Zn$_4$B$_6$O$_{13}$ (I$\bar{4}$3m, No. 217); PBEsol; calculated band gap 3.52 eV [experiment: band gap = 5.82 eV (powder, absorption spectroscopy)]
ZnPt2O5 (Pmn21); HSE06; calculated band gap 1.91 eV
PtHfO$_4$ (Pnma, No. 62); HSE06; calculated band gap 3.36 eV
SnPo (P2$_1$3, No. 198); HSE06; calculated band gap 0.94 eV
TiSeS (P3m1); r2SCAN+rVV10; calculated band gap 0.00 eV
Er$_3$Ru$_4$Al$_{12}$ (P6$_3$/mmc, No. 194); HSE06 (remark: 4f levels left out); calculated band gap 0.00 eV
SnBi$_8$Se (R3m, No. 160); r2SCAN+rVV10; calculated band gap 0.00 eV
Au$_3$SbS$_3$ (R3c, No. 161); HSE06; calculated band gap 2.01 eV
LaTbSbS (R3m); rev-vdW-DF2 (remark: 4f levels left out); calculated band gap 0.00 eV
AlB2-type hafnium diboride; r2SCAN+rVV10; calculated band gap 0.00 eV [experiment: band gap = 0 eV (a metal, no gap)]
TlAgBi$_2$SnSe$_2$S$_3$ (R3m, No. 160); HSE06; calculated band gap 0.34 eV
PbHgSe$_2$ (P3m1, No. 156); HSE06; calculated band gap 1.01 eV
RhVO4 (P43); HSE06; calculated band gap 1.94 eV
ZrW$_2$O$_8$ (zirconium tungstate) (C2/c, No. 15); HSE06; calculated band gap 5.09 eV [experiment: ZrW2O8 (P213): band gap = 4.0 eV (powder)]
ZnFeS2 (P-4m2); r2SCAN; calculated band gap 0.48 eV
Cs$_2$PbO$_3$ (Cmcm, No. 63); HSE06+D3; calculated band gap 3.08 eV
2H-tungsten diselenide; G0W0 with spin-orbit coupling; calculated band gap 1.39 eV [experiment: band gap = 1.2 eV (n-type)]
CuZn2GaS4 (P2221); DD-r2SCANH with spin-orbit coupling; calculated band gap 2.66 eV
As$_2$S$_3$ (arsenic trisulfide) (C2, No. 5); DD-r2SCANH with spin-orbit coupling; calculated band gap 2.25 eV [experiment: As2S3 (amorphous, glass): band gap = 2.5 eV]
TiTa$_3$V$_2$C (Fd$\bar{3}$m, No. 227); r2SCAN; calculated band gap 0.00 eV
LaBiV$_2$O$_8$ (I$\bar{4}$, No. 82); HSE06; calculated band gap 3.94 eV
PSe (P21/c); HSE06; calculated band gap 2.91 eV
Tl$_2$ReTcS$_4$ (P1, No. 1); G0W0 with spin-orbit coupling; calculated band gap 1.56 eV
LuMnO$_3$ (lutetium manganite) (Pnma, No. 62); r2SCAN+U; calculated band gap 0.54 eV [experiment: LuMnO3 (P63cm): band gap = 1.1 eV (single crystal, onset of optical conductivity)]